Computed values

SnGe₆Pb (P3m1), Bi-for-Ge substitution (Bi_Ge) (site 4 of 6), site fraction 1/24; PW91 (remark: doubtful: it includes the strain energy of another functional's geometry); substitution energy 0.57 eV
hexagonal perovskite NiRbCl₃; DFT-PBEsol; lattice constant a 6.875 Å; lattice constant c 5.811 Å; vs experiment: a = 6.955, c = 5.906 Å (diffraction)
Al₃GaIn₂N₆ (Cm); WC (remark: doubtful: it includes the strain energy of another functional's geometry); formation energy -0.92 eV per atom
α-quartz GeO2 (P3221), (0001) surface, 5.7 Å film; SevenNet-0+D3(BJ) (machine-learned potential); surface energy 1.76 J/m²
SnGe₃Se₂Te₂ (Cm), (010) face, 6.2 Å slab; DFT-PBEsol; theoretical smallest direct gap 0.679 eV
Si₂CGe (P3m1), neutral Ge vacancy defect (Vac_Ge), 36-site supercell, all Δμ = 0 relative to the elemental phases; PET-MAD-S 1.6 (machine-learned potential); formation energy -0.44 eV
AlY₂Si₂ (Immm), Ga-for-Si substitution (Ga_Si), Ga doping level: 10%; DFT-PBE; density of states within about 0.4 eV of the Fermi level 0.484 states/eV per atom
bcc Au; PBE+rVV10L (remark: doubtful); density of states within about 0.2 eV of the Fermi level 0.280 states/eV per atom
RbCsO₂ (Imm2); SevenNet-0 (machine-learned potential); lowest optical phonon at the zone centre (negative if imaginary) 75.68 cm⁻¹
Co (Fm3̄m), C on a lattice site (C_Co), site fraction 1/27; DFT-PBEsol; lattice constant a 3.468 Å; mean distance from the doped site to its 12 nearest neighbours 2.528 Å; change in volume per atom 0.255 %
Al₃InC₃ (P6̄m2), neutral C vacancy defect (Vac_C) (4-fold site), 28-site supercell, all Δμ = 0 relative to the elemental phases; DFT-PBEsol; formation energy -1.28 eV
MnHgTe2 (R3m), (11-20) surface, 6.8 Å film; DFT-PBEsol (remark: not the ground state); surface energy 0.30 J/m²
GaIn₃Se₄ (Cm), at a (101̄0) biaxial strain of +1%; PBE+D3(BJ); lattice constant a 6.842 Å; lattice constant b 4.005 Å; lattice constant c 16.64 Å
TiHfN₂ (P4/mmm), (110) face, 8.8 Å slab; DFT-PBEsol; surface energy 1.58 J/m²
W₄Nb (I4/mmm), neutral Nb vacancy defect (Vac_Nb), supercell size: 25 atoms, chemical potential limit: Nb-rich; DFT-r2SCAN; formation energy 5.06 eV
Na6AgAuO2 (Fm-3m); DFT-PBE; formation energy -0.75 eV per atom
FeCl₃, two-dimensional crystal; HSE03 (remark: not the ground state); ionization energy 8.56 eV
NiCoSi₄ (Pmmn); MACE-MPA-0 (machine-learned potential); volume 13.2 Å³ per atom
Al₂NiMn (P4/mmm), (110) face, 3.9 Å slab; DFT-PBE; theoretical band gap 0.00 eV
Ti₃Hg (Pm3̄m), Ga-for-Hg substitution (Ga_Hg), site fraction 1/8; DFT (LDA); substitution energy -1.03 eV
WGeSi (I4mm), neutral H interstitial (Hᵢ), 27-site supercell; DFT-PBEsol; largest shift of a host atom 0.150 Å
Ge₂SbAuTe₅ (P3m1); SevenNet-0 (machine-learned potential); volume 28.7 Å³ per atom
Co₆TiSi₃Ge₃ (P3m1); rSCAN (remark: doubtful: it includes the strain energy of another functional's geometry); energy of mixing from TiCo6Ge6 and TiCo6Si6 in the P6/mmm structure 11.68 meV/atom
ScAl2InO6 (R3); DFT-PBEsol; static dielectric constant 14.2
WTaSe₄ (P3̄m1), Cl-for-Se substitution (Cl_Se) (site 4 of 4), site fraction 1/24; r2SCAN+D3(BJ); density of states within about 0.4 eV of the Fermi level 0.322 states/eV per atom
Al₆CuPt₂ (P3̄m1); PET-MAD-S 1.6 (machine-learned potential); volume 16.8 Å³ per atom
Nb₃Ta₃Hf₂C₈ (Cm), O-for-C substitution (O_C) (site 1 of 8), O doping level: 12.5%; DFT-PBE; density of states within about 0.4 eV of the Fermi level 0.308 states/eV per atom
SnMg₂SiN₄ (I4̄), (100) face, 11.8 Å slab; PBE+D3; ionization energy 5.02 eV
Pb₂BrI₃ (P3m1), neutral Br vacancy defect (Vac_Br), 24-site supercell, all Δμ = 0 relative to the elemental phases; SevenNet-l3i5+D3(BJ) (machine-learned potential); formation energy 2.34 eV
β-Ge3N4 (P63/m), (0001) surface, 7.7 Å film; HSE06@PBE; electron affinity 4.76 eV
TeI, Se substituting for I (2-fold site) in a sheet, 1 in 16; PBE+D3(BJ); substitution energy 1.21 eV
TiHfW₂O₈ (Pmmm); DFT-PBE; density of states within about 0.4 eV of the Fermi level 0.480 states/eV per atom